r²SCAN predicts that yttrium nitride (YN) (space group #194) has a volume of 17.2 Å³ per atom. Measurements on YN (Fm-3m) find a volume of 14.50 Å³/atom (diffraction).

PET-OMat-S+D3(BJ) (machine-learned potential) predicts that BaAg2SiSe4 (space group I-42m) has a volume of 25.6 Å³ per atom.

PET-OMAD-S (machine-learned potential) predicts that iron diboride (FeB₂) (space group #62) (at 15 GPa) has a volume of 6.7 Å³ per atom. When FeB2 (P6/mmm) at ambient pressure is measured, the volume is 8.12 Å³/atom (diffraction).

HSE06+D3 predicts that fluorine (F) (space group #166) (at 3 GPa) has a volume of 12.6 Å³ per atom.

r²SCAN gives Mg1 O6 W1 Zn2 (space group #146) a volume of 10.6 Å³ per atom.

HSE predicts that Ge7 Si1 (space group #160) has a volume of 22.6 Å³ per atom.

HSE predicts that Ba1 C2 Fe2 (space group #139) (-1.5% biaxial strain in the (001) plane) has a volume of 13.3 Å³ per atom.

GGA-PBEsol predicts that Al1 In1 La1 Y1 (space group #216) has a volume of 26.1 Å³ per atom.

HSE predicts that Ba2 Bi3 (space group #71) has a volume of 38.9 Å³ per atom. Experimentally, it has a volume of 38.43 Å³/atom (293 K, diffraction).

MACE-MPA-0 (machine-learned potential) predicts that Ni2 Ru1 V1 (space group #123) has a volume of 12.1 Å³ per atom.

PET-MAD-S 1.6 (machine-learned potential) gives Ag1 Ba1 F1 Se1 (space group #129) a volume of 22.6 Å³ per atom.

HSEsol predicts that B1 Pt6 Y2 (space group #225) has a volume of 15.8 Å³ per atom.

SevenNet-0 (machine-learned potential) gives As2 Ca1 La1 Ni2 (space group #164) a volume of 20.1 Å³ per atom.

PET-OMAD-S (machine-learned potential) predicts that Ga2AlAsS3 (space group Cm) has a volume of 22.2 Å³ per atom.

vdW-DF-C09 predicts that Cu1 O1 Sc3 (space group #221) has a volume of 15.7 Å³ per atom.

rVV10 gives Pt5 Se6 Te4 (space group #156) (+1.5% uniaxial strain along [11-20]) a volume of 23.5 Å³ per atom.